Calculated properties

| Crystal | Symmetry | System | measured | Functional | Remark | Result |
|---|---|---|---|---|---|---|
| Al4In2P3As3 | Cm | - | - | r2SCAN meta-GGA | - | crystallographic density D<sub>x</sub> 3.893 g/cm3; mean distance to the closest neighbouring atom 2.430 Å; lattice parameter a 21.00 Å; unit-cell edge length b 4.034 Å; c lattice constant 6.994 Å; β angle of the conventional unit cell 109.4 ° |
| Ti3NbAl2C2 | P3m1 | neutral C vacancy (next to 6 Ti), 32-atom cell, from the pure elements | - | PET-OMat-S (machine-learned potential) | - | formation enthalpy 2.94 eV |
| orthorhombic PdS<sub>2</sub> | - | two-dimensional (2D) nanosheet, 4 layers thick | bulk PdS2 (Pbca): band gap = 0.8 eV (powder, upper end of quoted experimental range 0.7-0.8 eV) | optB88-vdW | - | computed band gap 0.18 eV |
| C40 VSi2 | P6422 | (0001) surface, 6.4 Å film | - | DFT (PBEsol) | doubtful: it includes the strain energy of another functional's geometry | surface formation energy 2.48 J/m2 |